Crystal; Symmetry; Case; Method; Volume [Å³ per atom]; experiment
GaAlO3; Cm, no. 8; +1.6% uniaxial strain along [001]; PET-OMat-S+D3(BJ) (machine-learned potential); 10; -
Mo6PtAl; P-4m2; -3% uniaxial strain along [100]; SevenNet-0 (machine-learned potential); 15; -
Ca2SnTiO6; P4/mmm, no. 123; -; SevenNet-0 (machine-learned potential); 13; -
rocksalt lithium chloride; Fm-3m, no. 225; +1% biaxial strain in the (001) plane; DFT (PBEsol); 16; unstrained LiCl (Fm-3m): volume 17.00 Å³/atom (diffraction)
Y2ScInN4; P2/m, no. 10; -1.5% biaxial strain in the (010) plane; DFT-LDA; 13; -
L12 Ni3Mn; Pm-3m, no. 221; -; DFT (PBEsol); 11; volume 11.60 Å³/atom (diffraction)
Hf2TiMoSi4; Pmmm, no. 47; at 12 GPa; MACE-MPA-0 (machine-learned potential); 15; -
NbRh; P4/mmm, no. 123; -; DFT (PBEsol); 15; volume 15.38 Å³/atom (diffraction)
Ruddlesden–Popper Li2SrNb2O7; I4/mmm, no. 139; -; DFT (PBE); 12; volume 11.76 Å³/atom (diffraction)
Mg2AsCl; R3m, no. 160; -; DFT (PBE); 27; -
Sn3SiGe4; P3m1, no. 156; -1.5% biaxial strain in the (11-20) plane; GFN1-xTB (tight binding); 27; -
Hf2SnSiO8; I-4m2, no. 119; -1% biaxial strain in the (001) plane; DFT (PBEsol); 12; -
Sn7Ge3Si2; P3m1; -; PET-MAD-S 1.6+D3(BJ) (machine-learned potential); 29; -
HfTiSbP; P63mc, no. 186; -; r2SCAN meta-GGA; 19; -
Ga5AlN6; Cm, no. 8; +1.6% biaxial strain in the (010) plane; GFN1-xTB (tight binding); 13; -
La2Lu2Sn3; P-6m2, no. 187; at 1.5 GPa; DFT (PBE); 36; -
α-quartz silica; P3221, no. 154; +2% biaxial strain in the (0001) plane; BKS (force field); 13; unstrained SiO2 (P3221): volume 12.55 Å³/atom (diffraction)
manganese disulfide (MnS2); Fd-3m, no. 227; spins ferromagnetic; DFT (PBE); 19; MnS2 (Pa-3): volume 18.76 Å³/atom (diffraction)
CrAl3; Pm-3m, no. 221; -; MACE-MPA-0 (machine-learned potential); 15; -
orthorhombic calcium titanate; -; -0.5% uniaxial strain along [001]; rigid-ion Morse (force field); 11; unstrained CaTiO3 (Pnma): volume 11.18 Å³/atom (298 K, diffraction)
Sn2Si3Ge5; I-4m2, no. 119; -1.6% uniaxial strain along [110]; GFN1-xTB (tight binding); 25; -
Ge2BiSbS5; Cm; -1% uniaxial strain along [001]; r2SCAN meta-GGA; 25; -
Ca2VN3; C2/c, no. 15; at 6 GPa; MACE-MPA-0 (machine-learned potential); 13; Ca2VN3 (C2/c) at ambient pressure: volume 14.09 Å³/atom (293 K, diffraction)
GePb6C; Pm; -; DFT (PBEsol); 28; -